Calculated properties

Experiment gives MgSnN2 (alloy, Fm-3m) a band gap of 2.3 eV. r²SCAN gives MgSnN$_{2}$ (I$\bar{4}$2d) a calculated band gap of 1.51 eV.
HSE06+D3 gives Sc$_{2}$Br$_{4}$ICl (Cm) a lattice constant a of 6.764 Å, a lattice constant b of 11.73 Å, a lattice constant c of 7.019 Å, a density of 3.633 g/cm³, a mean distance to the nearest neighbour of 2.622 Å and a β of the conventional cell of 110.1 °.